Simulation summary

Crystal	Symmetry	Case	Functional	Remark	Result	experiment
cubic BiPtY	F-43m, #216	neutral bismuth self-interstitial (Bi_i), 24-atom cell, from the pure elements	DFT-r2SCAN	doubtful	formation energy 4.36 eV	-
monoclinic Al3Ni (010)	C2/m, #12	8.3 Å film	DFT-PBE	-	work function 4.29 eV	-
Ga2Al3P2As3	Imm2	(100) surface, 8.0 Å film	DFT-PBEsol	-	electron affinity 4.28 eV	-
Nb2OSi	C2	-	DFT-PBE	-	density of states within about 0.4 eV of the Fermi level 0.437 states/eV per atom	-
Cd2Zn3S4Se	Cm	P substituting for S (site 4 of 4), 1 in 12	PET-OMat-S+D3(BJ) (machine-learned potential)	-	substitution energy 2.12 eV	-
NaSi2N3	Cmc21	-	DFT-r2SCAN	-	lattice constant a 9.454 Å; lattice constant b 5.485 Å; lattice constant c 4.872 Å	a = 9.468, b = 5.502, c = 4.878 Å (293 K, diffraction, on the paper's own axes)
rhombohedral Co4MgO8	R3m, #160	-	DFT-PBEsol	-	lattice constant a 5.608 Å; lattice constant c 14.27 Å	-
monoclinic CaH4CdO4	P2/m, #10	2D sheet, 2 layers	HSE06@PBE	-	calculated band gap 4.36 eV	-
cubic CdRbF3	Pm-3m, #221	-	DFT-PBE	-	bulk modulus 55 GPa	bulk modulus 61.4 GPa (adiabatic)
zinc-blende BeS	F-43m	(110) surface, 10.3 Å film	HSE06@PBE	-	calculated smallest direct gap 4.500 eV	-
rhombohedral InAlSbBi (11-20)	R3m, #160	6.9 Å film	DFT-PBE	-	mean distance to the nearest neighbour 2.760 Å; distance between the film's outermost nuclei 5.228 Å; shortest distance between two atoms 2.678 Å	-
rhombohedral Bi2Te2Se	R-3m, #166	-	PBE+D4	-	volume 31.9 Å³/atom	-
MgCd3O4	P-43m	-	PBE+D3(BJ)	-	volume 15.3 Å³/atom	-
Ti3Mo3Al2C4	P3m1	W substituting for Mo (site 3 of 3), 1 in 12	DFT-PBE	-	lattice constant a 3.023 Å; lattice constant c 18.67 Å; mean distance from the doped site to its 3 nearest neighbours 2.109 Å; change in volume per atom -0.001 %	-
rhombohedral SbGaSe2Te	R3m, #160	-	r2SCAN+D3(BJ)	-	density of states at the Fermi level 0.117 states/eV per atom	-
3C-SiC	F-43m	-	revPBE	-	volume 10.5 Å³/atom	volume 10.35 Å³/atom (diffraction)